Simulation summary

At the CAM-B3LYP level, double perovskite Ba2MgWO6 in Fm-3m (on the r2SCAN structure) shows a calculated min. direct gap of 7.54 eV. At the HSE06 with spin-orbit coupling level, beta-Ga2Se3 in Cc, no. 9 (geometry optimized with r2SCAN) shows a calculated electronic band gap of 2.05 eV. Experiment gives it a band gap of 1.98 eV (β, 300 K, electrical). According to PET-OMat, Reuss's bound at 300 K, on a structure that the potential relaxed and DFT didn't, NaCl-type HfC has a bulk modulus K of 231 GPa. In the lab, it shows a bulk modulus of 242 GPa (B1 NaCl, 298 K). At the r²SCAN+D4 level, orthorhombic IrGe (iridium germanide) in Pnma, no. 62 shows an a-axis lattice constant of 5.561 Å, a cell length b of 3.557 Å and a c of 6.260 Å. In experiments on it, a = 5.6, b = 3.494, c = 6.287 Å (295 K, powder X-ray diffraction, on the paper's own axes).